We ran vdW-DF2 on marcasite-type RuAs$_2$ and found that its V/N is 19 A^3/atom. When it is measured, the volume is 16.61 Å³/atom (diffraction).
We ran optB86b-vdW on beta-K$_2$SO$_4$ and found that its V/N is 15 A^3/atom. Measurements on it find a volume of 15.17 Å³/atom (15 K, diffraction).
We ran rVV10 on rock-salt RbI and found that its V/N is 49 A^3/atom. In experiments on it, the volume is 49.47 Å³/atom (diffraction).
When NaB3O5 in P21/c is calculated with MS2, the V/N is 11 A^3/atom. When it is measured, the volume is 11.12 Å³/atom (diffraction).
We ran PBE on Ruddlesden–Popper Sr3Ti2O7 in I4/mmm and found that its V/N is 13 A^3/atom. As measured, it has a volume of 12.92 Å³/atom (diffraction).
We ran optB86b-vdW on infinite-layer LaNiO$_2$ and found that its V/N is 13 A^3/atom.
We ran HSE06 on NaYTe4O10 in P42/nbc and found that its V/N is 17 A^3/atom. Experiment gives it a volume of 16.82 Å³/atom (298 K, diffraction).
When B2 YMg in No. 221 is calculated with revPBE, the V/N is 28 A^3/atom. In the lab, YMg (Pm-3m) shows a volume of 27.20 Å³/atom (diffraction).
When hexagonal FeGe is calculated with PBE+D3, the V/N is 14 A^3/atom. Experiment gives FeGe (P213) a volume of 12.89 Å³/atom (diffraction).
When Th3P4-type Nd$_3$Te$_4$ is calculated with optB86b-vdW, the V/N is 30 A^3/atom. When it is measured, the volume is 29.95 Å³/atom (diffraction).
When kamiokite (Fe$_2$Mo$_3$O$_8$) is calculated with revPBE, the V/N is 11 A^3/atom. Experiment gives it a volume of 11.20 Å³/atom (diffraction).
When LiEuPSe4 in Ama2 is calculated with r2SCAN+rVV10, the V/N is 25 A^3/atom.